At the DFT-r2SCAN level, MnPtF₆ (No. 148) shows a volume per atom of 13 Å³ per atom. Experimentally, MnPtF6 (R-3) has a volume of 13.30 Å³/atom (diffraction).
According to DFT-HSE06, Bi₂OS₂ (No. 129) has a computed lowest direct bandgap of 1.30 eV. As measured, it has an optical gap of 0.99 eV (from a Tauc plot that assumes a direct transition, at an unstated temperature, by diffuse reflectance, on a powder).
According to DFT-HSE06, KYPb (F-43m) has a computed lowest direct bandgap of 0.88 eV and a volumetric mass density of 4.81 g/cc.
According to rev-vdW-DF2, Tl2ZrS3 (P21/m) has an energy change ΔE on giving off solid S of 1.25 eV atom⁻¹ and a relative mass loss Δm/m_0 for the first S removal step of 5.4 %.
At the DFT-r2SCAN level, ScMnCo₄ (No. 216) shows a DOS at E_F of 1.04 per eV per atom.
According to DFT-PBEsol, Tl₂CdHfSe₄ (No. 121) has a volumetric mass density of 7.81 g/cc.
According to DFT-r2SCAN, LiCrVF₆ (No. 149) has a formation enthalpy of -3.1 eV atom⁻¹.
At the r2SCAN+U level, TlCdCrF₅ (No. 47) shows a formation enthalpy of -2.4 eV atom⁻¹.
According to DFT-r2SCAN, Ta₄C₃N (No. 221) has a formation enthalpy of -0.8 eV atom⁻¹.
At the DFT-r2SCAN level, Co₂AlSi (No. 225) shows a volumetric mass density of 6.65 g/cc, a formation energy with respect to competing phases of -3 meV atom⁻¹, a cohesion energy of 4.95 eV atom⁻¹ and a DOS at E_F of 0.25 per eV per atom.
According to r2SCAN+U, Cs₃Ni₂F₁₀ (No. 47) has a formation enthalpy of -2.3 eV atom⁻¹.
According to r2SCAN+U, KLuTi₂O₆ (No. 148) has a formation enthalpy of -3.3 eV atom⁻¹.
At the DFT-PBE level, CeGa (No. 63) shows a volumetric mass density of 6.82 g/cc, a formation energy with respect to competing phases of 42 meV atom⁻¹, a cohesion energy of 3.97 eV atom⁻¹ and a DOS at E_F of 2.36 per eV per atom.
According to HSEsol, Na₂TiN₂ (No. 132) has a computed bandgap energy of 3.0 eV.
At the DFT-PBE level, YWB4 (Cmmm) shows a magnetic moment of 0.0 μ_B/atom.
According to r2SCAN+D4, IrSbTe (P213) has a volume per atom of 22 Å³ per atom.
At the DFT-r2SCAN level, ZrMoSi (No. 62) shows a shear modulus G of 107.2 GPa and a modulus of elasticity of 270 GPa.
According to r2SCAN+U fit to orders, Monte Carlo, FeSbOF₆ (No. 9) (transition: Néel) has a Néel temperature T_N from a fit to the energies of magnetic orderings of 9 K.
At the r2SCANh level, FeCl₃ (iron(III) chloride) (No. 167) shows a volume per atom of 21 Å³ per atom. In the lab, FeCl3 (R-3) shows a volume of 23.12 Å³/atom (diffraction).
At the DFT-r2SCAN level, Co₃O₄ (tricobalt tetroxide) (No. 51) shows a maximum local moment m_max of 2.46 μB, a saturation magnetisation μ_0M_s of 0.00 T and an E(lowest non-FM order) − E(FM) of -20 meV per magnetic atom. Measurements on Co3O4 (normal spinel, Fd-3m) find an ordered moment of 3.02 μB (for Co).
According to DFT-r2SCAN, BaCu₂Te₂ (No. 62) has a shear modulus G of 22 GPa and a modulus of elasticity of 59 GPa.
According to r2SCAN+rVV10 with independent particles and G0W0's gap, at 589 nm, rhombohedral CsGeCl3 (R3m) (gap: G0W0, wavelength: 589, thickness: 500) has a refractive index n at 589 nm (below the direct band gap) of 1.99 and a birefringence at 589 nm (if below the direct band gap) of 0.039.
At the DFT-r2SCAN level, Y₄Ag₄O₉ (No. 8) shows a volumetric mass density of 5.88 g/cc, a formation energy with respect to competing phases of 51 meV atom⁻¹ and a cohesion energy of 5.45 eV atom⁻¹.
At the DFT-r2SCAN level, CuFeO3 (Imm2) shows a volumetric mass density of 5.07 g/cc, a formation energy with respect to competing phases of 429 meV atom⁻¹, a cohesion energy of 4.14 eV atom⁻¹ and a DOS at E_F of 0.27 per eV per atom.
According to DFT-r2SCAN, Zr2Cu3Be (P63/mmc) has a volumetric mass density of 7.32 g/cc, a formation energy with respect to competing phases of 84 meV atom⁻¹, a cohesion energy of 4.61 eV atom⁻¹ and a DOS at E_F of 0.81 per eV per atom.
According to DFT-r2SCAN, BaMnO₂ (No. 92) has a maximum local moment m_max of 3.82 μB, a saturation magnetisation μ_0M_s of 0.00 T and an E(lowest non-FM order) − E(FM) of -69 meV per magnetic atom.
According to DFT-HSE06, Ba₂Mg₂TiN₄ (No. 132) has a computed bandgap energy of 2.4 eV.
At the DFT-r2SCAN level, KLiSr2F6 (Cmc21) shows a volumetric mass density of 3.36 g/cc and a cohesion energy of 4.81 eV atom⁻¹.
At the DFT-PBE level, LaPdTe (No. 194) shows a volumetric mass density of 8.04 g/cc, a formation energy with respect to competing phases of 101 meV atom⁻¹, a cohesion energy of 4.60 eV atom⁻¹ and a DOS at E_F of 1.08 per eV per atom.
According to r2SCAN+rVV10, La₃O₂NBr₂ (No. 156) has a computed lowest direct bandgap of 2.86 eV.
At the DFT-r2SCAN level, Pt3CrO8 (P2/m) shows a volume per atom of 10 Å³ per atom.
According to r2SCAN+U, BaPbCo₂O₆ (No. 149) has a formation enthalpy of -1.6 eV atom⁻¹.